Calculations on rhombohedral VMo$_{2}$Cr (R-3m) with r2SCAN yield a cell volume per atom of 14.3 Å^3/atom.

Calculations on orthorhombic Ta$_{2}$NiO$_{4}$Se$_{2}$ (Cmmm) with r2SCAN+rVV10 yield a cell volume per atom of 15.4 Å^3/atom.

Calculations on trigonal Sc$_{3}$N (P-3m1) with r2SCAN yield a cell volume per atom of 18.2 Å^3/atom.

With r2SCAN, we obtain for orthorhombic LaPd$_{6}$Si$_{3}$ (Pnma) a cell volume per atom of 16.4 Å^3/atom.

With r2SCAN, we obtain for trigonal HfMoRu (P-3m1) a cell volume per atom of 16.4 Å^3/atom.

With r2SCAN+rVV10, we obtain for monoclinic Ni$_{3}$AgAs$_{3}$ (Pm) a cell volume per atom of 14.6 Å^3/atom.

Calculations on monoclinic Sn$_{3}$O$_{2}$ (C2) with r2SCAN+rVV10 yield a cell volume per atom of 21.5 Å^3/atom.

With r2SCAN+rVV10, we obtain for orthorhombic ZrSbAs (Pnma) a cell volume per atom of 22.1 Å^3/atom.

With r2SCAN, we obtain for Mo2TcB2 (Cmmm) a cell volume per atom of 11.1 Å^3/atom.

With r2SCAN+rVV10, we obtain for rhombohedral MnTiTe$_{2}$ (R-3m) a cell volume per atom of 24.3 Å^3/atom.

With r2SCAN+rVV10, we obtain for Li3Nd3Sb4 (R3m) (no spin) a cell volume per atom of 27.6 Å^3/atom.

Calculations on orthorhombic LiNbFe$_{2}$P$_{2}$ (Pmma) with r2SCAN yield a cell volume per atom of 13.3 Å^3/atom.

With r2SCAN, we obtain for tetragonal ZnAl$_{2}$Si$_{2}$ (P4$_{2}$/nmc) a cell volume per atom of 19.7 Å^3/atom.

With r2SCAN, we obtain for rocksalt thorium(IV) carbide (Fm-3m) a cell volume per atom of 19.3 Å^3/atom.

With r2SCAN, we obtain for MnCo2B (Amm2) a cell volume per atom of 10.1 Å^3/atom.

With r2SCAN, we obtain for monoclinic Cd$_{3}$NiCr$_{8}$S$_{16}$ (Cc) a cell volume per atom of 18.7 Å^3/atom.

Calculations on rhombohedral PdPb$_{2}$Se (R-3m) with r2SCAN+rVV10 yield a cell volume per atom of 24.6 Å^3/atom.

With r2SCAN, we obtain for rhombohedral Y$_{2}$Zn$_{2}$TaN$_{5}$ (R-3m) a cell volume per atom of 12.7 Å^3/atom.

Experiment gives CuAsS (Pnma) a volume of 19.37 Å³/atom (diffraction). Calculations on CuAsS (Imm2) with r2SCAN yield a cell volume per atom of 19.3 Å^3/atom.

With r2SCAN, we obtain for Fe4GaS8 (F-43m) a cell volume per atom of 16.9 Å^3/atom.

With r2SCAN, we obtain for triclinic AuGaSiF$_{6}$ (P1) a cell volume per atom of 15.6 Å^3/atom.

Calculations on triclinic Cu$_{7}$MgRh$_{6}$O$_{14}$ (P-1) with r2SCAN yield a cell volume per atom of 11.6 Å^3/atom.

With r2SCAN+rVV10, we obtain for trigonal Bi$_{4}$As$_{2}$S$_{3}$ (P-3m1) a cell volume per atom of 27.1 Å^3/atom.

When TlInSe2 (I4/mcm) is measured, the volume is 27.77 Å³/atom (diffraction). Calculations on tetragonal thallium indium selenide (TlInSe$_{2}$) (I4/mcm) with HSE06+D3 yield a cell volume per atom of 26.6 Å^3/atom.